Computed values

Crystal  Space group  System  Method  Remark  Result  experimental value
monoclinic ordered Si0.5Ge0.5  Cm, monoclinic  lead replacing germanium (site 2 of 7), 1 of 21 replaced  DFT (LDA)  -  calculated max. energy gap near EF 0.277 eV; calculated electronic gap between occupied and empty levels 0.277 eV  Si0.5Ge0.5 (alloy, amorphous): optical gap = 1.43 eV (film, hydrogenated a-Si,Ge:H, about 50 at.% Ge, magnetron sputtered, Tauc plot)
monoclinic Ga5AlN6  Cm, monoclinic  -  WC  -  calculated max. energy gap near EF 1.972 eV; calculated electronic gap between occupied and empty levels 1.972 eV  -
alpha-cristobalite GeO2  P41212  Bi substituting for Ge, 1 in 8  RPBE  -  calculated max. energy gap near EF 2.067 eV; calculated electronic gap between occupied and empty levels 0.436 eV  undoped GeO2 (rutile, P42/mnm): band gap = 4.68 eV (10 K, optical absorption)
GaAl3O6  R3  -  DFT-PBEsol  -  calculated max. energy gap near EF 4.510 eV; calculated electronic gap between occupied and empty levels 4.510 eV  GaAl3O6 (alloy, R-3c): band gap = 7.88 eV (film, XPS energy-loss onset)
CaMgCl4  C2/m  Se substituting for Cl (next to 1 Ca and 2 Mg), 1 in 24  r2SCAN+rVV10  -  calculated max. energy gap near EF 3.373 eV; calculated electronic gap between occupied and empty levels 1.059 eV  -
ScIn2Al2N5  R3m  -  DFT-PBEsol  -  calculated max. energy gap near EF 1.197 eV; calculated electronic gap between occupied and empty levels 1.197 eV  -
monoclinic ordered AlP0.2As0.8  Cm, monoclinic  neutral arsenic vacancy (site 4 of 4), supercell size: 30 atoms  DFT-PBEsol  doubtful: the moment doesn't fit the electron count, so bands are partly filled on this k-mesh  calculated max. energy gap near EF 0.575 eV; calculated electronic gap between occupied and empty levels 0.000 eV  -
tetragonal Na6PbO5  I4mm, tetragonal  cadmium replacing sodium (4-fold site), 16.7% Cd doping  PBE0  -  calculated max. energy gap near EF 1.128 eV; calculated electronic gap between occupied and empty levels 0.000 eV  -
WMo3Se2Te6  Pm  neutral W-on-Mo antisite (site 2 of 3), 24-atom cell  DFT-HSE06  -  calculated max. energy gap near EF 1.201 eV; calculated electronic gap between occupied and empty levels 1.201 eV  -
Hf3Zr3N4O6  Cm  Si substituting for N (site 4 of 4), 1 in 8  DFT-PBEsol  -  calculated max. energy gap near EF 0.861 eV; calculated electronic gap between occupied and empty levels 0.000 eV  -
tetragonal ordered Ge0.1Si0.9  I-4, tetragonal  carbon replacing germanium, 1 of 4 replaced  GFN1-xTB (tight binding)  -  calculated max. energy gap near EF 0.530 eV; calculated electronic gap between occupied and empty levels 0.530 eV  -
monoclinic ordered CdSe0.4Te0.6  Cm, monoclinic  neutral tellurium vacancy (site 2 of 3), supercell size: 30 atoms  HSE06@PBE  -  calculated max. energy gap near EF 1.525 eV; calculated electronic gap between occupied and empty levels 1.525 eV  undoped CdSe0.4Te0.6 (alloy): band gap = 1.32 eV (minimum of gap versus composition)
BN  -  selenium replacing nitrogen in a sheet, 1 of 16 replaced  PBE0@PBE  -  calculated max. energy gap near EF 3.355 eV; calculated electronic gap between occupied and empty levels 1.901 eV; M_tot per cell 1 Bohr magnetons; maximum spin magnetic moment on a single atom 0.046 Bohr magnetons  -
orthorhombic BiSeI  Pnma, orthorhombic  antimony replacing bismuth, 1 of 8 replaced  DFT-HSE06  -  calculated max. energy gap near EF 2.140 eV; calculated electronic gap between occupied and empty levels 2.140 eV  undoped BiSeI (SbSI type, Pnma): band gap = 1.32 eV
SrTiO3  Amm2  neutral O vacancy (site 2 of 2), 30-atom cell  DFT-PBEsol  doubtful: the moment doesn't fit the electron count, so bands are partly filled on this k-mesh  calculated max. energy gap near EF 1.938 eV; calculated electronic gap between occupied and empty levels 0.000 eV  undoped SrTiO3 (cubic perovskite, Pm-3m): band gap = 3.2 eV
cubic MgO  Fm-3m, cubic  neutral magnesium vacancy, supercell size: 54 atoms  DFT (LDA)  -  calculated max. energy gap near EF 4.407 eV; calculated electronic gap between occupied and empty levels 0.000 eV  undoped MgO (rock-salt, Fm-3m): band gap = 7.8 eV (approximate)
rhombohedral KO3Br  R3m, rhombohedral  sodium replacing potassium, 1 of 7 replaced  r2SCAN+D3(BJ)  -  calculated max. energy gap near EF 4.044 eV; calculated electronic gap between occupied and empty levels 4.044 eV  -
hexagonal ordered Mo0.5W0.5S2  P-6m2, hexagonal  -1% biaxial strain in the (0001) plane  PBE+D3(BJ)  -  calculated max. energy gap near EF 0.840 eV; calculated electronic gap between occupied and empty levels 0.840 eV  unstrained Mo0.5W0.5S2 (alloy, P63/mmc): band gap = 1.4 eV (photoluminescence at ambient conditions)
orthorhombic Al3PAs2  Imm2, orthorhombic  neutral aluminum interstitial, supercell size: 30 atoms  DFT-PBE  -  calculated max. energy gap near EF 0.608 eV; calculated electronic gap between occupied and empty levels 0.000 eV  -
monoclinic ordered Sc0.6In0.4N  C2/m, monoclinic  cadmium replacing indium, 12.5% Cd doping  DFT-r2SCAN  -  calculated max. energy gap near EF 1.966 eV; calculated electronic gap between occupied and empty levels 0.000 eV  -
orthorhombic ordered Mg2Ge0.5Si0.5O4  Ima2, orthorhombic  -  HSE06@PBE  -  calculated max. energy gap near EF 5.325 eV; calculated electronic gap between occupied and empty levels 5.325 eV  -
GeBi2Sb2Te7  P3m1  neutral Sb-on-Bi antisite (site 2 of 2), 36-atom cell  HSE06@PBE  -  calculated max. energy gap near EF 0.441 eV; calculated electronic gap between occupied and empty levels 0.441 eV  -
trigonal Mg2SnZn3S3Se3  P31m, trigonal  -  DFT-HSE06  doubtful: the step to a band edge, which was taken from another method's bands, may not hold here  calculated max. energy gap near EF 1.732 eV; calculated electronic gap between occupied and empty levels 1.732 eV  -
CdZn6O7  C2/m  neutral Zn vacancy (site 2 of 3), 42-atom cell  vdW-DF-cx  doubtful: the moment doesn't fit the electron count, so bands are partly filled on this k-mesh  calculated max. energy gap near EF 0.711 eV; calculated electronic gap between occupied and empty levels 0.000 eV  -
CsK5Cl6  C2/m  -  HSE06@PBE  -  calculated max. energy gap near EF 6.270 eV; calculated electronic gap between occupied and empty levels 6.270 eV  -
triclinic ordered PbSe0.5Te0.5  P-1, triclinic  neutral selenium-on-tellurium antisite, supercell size: 32 atoms  DFT-HSE06  -  calculated max. energy gap near EF 0.873 eV; calculated electronic gap between occupied and empty levels 0.873 eV  undoped PbSe0.5Te0.5 (alloy, Fm-3m): band gap = 0.3 eV (300 K, optical gap)
monoclinic ordered ZnS0.75Se0.25  Pm, monoclinic  indium replacing zinc (site 1 of 4), 25% In doping  DFT (LDA)  -  calculated max. energy gap near EF 0.473 eV; calculated electronic gap between occupied and empty levels 0.000 eV  -
trigonal Zn6S5Se  P3m1, trigonal  -  HSEsol  -  calculated max. energy gap near EF 2.693 eV; calculated electronic gap between occupied and empty levels 2.693 eV  -
orthorhombic ordered W0.25Mo0.75S2  Pmm2, orthorhombic  -  r2SCANh  -  calculated max. energy gap near EF 1.345 eV; calculated electronic gap between occupied and empty levels 1.345 eV  -
orthorhombic Li2PdO2  Immm, orthorhombic  nitrogen replacing oxygen, 10% N doping  DFT-PBE  -  calculated max. energy gap near EF 0.457 eV; calculated electronic gap between occupied and empty levels 0.457 eV  -
MgPbSSe  R3m  -  DFT-r2SCAN  -  calculated max. energy gap near EF 1.117 eV; calculated electronic gap between occupied and empty levels 1.117 eV  -
Ga4Al2PAs5  P3m1  Zn substituting for Ga (site 4 of 4), 1 in 12  DFT (LDA)  -  calculated max. energy gap near EF 0.578 eV; calculated electronic gap between occupied and empty levels 0.000 eV  -